First-principles data

HfVSe$_{4}$, two-dimensional crystal
functional: DFT-PBEsol
total magnetic moment per atom: 0.19 μ_B/atom

GeCrO3 [P-1]
functional: DFT (r2SCAN)
total magnetic moment per atom: 0.00 μ_B/atom

beta-MnB, uniaxial ε_[100] = +2%, ε$_{⊥}$ = 0
functional: DFT-PBE
total magnetic moment per atom: 0.95 μ_B/atom
lab value: unstrained MnB (Pnma): saturation moment per atom 0.96 μB

Ni2Cu2N [P4/mmm], +1.6% uniaxial strain along [110]
functional: DFT-PBEsol
total magnetic moment per atom: 0.06 μ_B/atom

CrNiSe$_{2}$ [P$\bar{3}$m1, #164], under 7.5 GPa pressure
functional: hybrid DFT (HSE06)
total magnetic moment per atom: 0.50 μ_B/atom

Mn2Co2N [P4/mmm], -1% biaxial strain in the (110) plane
functional: AM05
total magnetic moment per atom: 1.21 μ_B/atom

CoFe [R$\bar{3}$m, #166]
functional: DFT (r2SCAN)
total magnetic moment per atom: 0.00 μ_B/atom
lab value: CoFe (Pm-3m): saturation moment per atom 2.4 μB (nearly complete atomic order)

MoRu [Pm-3m]
functional: rSCAN
remark: doubtful
total magnetic moment per atom: 0.72 μ_B/atom

Ni$_{2}$H [R$\bar{3}$m, #166]
functional: DFT-PBE
total magnetic moment per atom: 0.15 μ_B/atom

L12-ordered Fe$_{3}$Pt
functional: WC
total magnetic moment per atom: 2.11 μ_B/atom
lab value: saturation moment per atom 2.15 μB

MnP [P6$_{3}$/mmc, #194]
functional: DFT-PBEsol
remark: not the ground state; doubtful: it relaxed to a cell whose proportions differ from the given one's by over 8%
total magnetic moment per atom: 0.58 μ_B/atom
lab value: MnP (Pnma): saturation moment per atom 0.65 μB (single crystal, 0 K)

Sr2ZrRuO6 [I4/m], +2.4% uniaxial strain along [100]
functional: DFT-PBEsol
total magnetic moment per atom: 0.20 μ_B/atom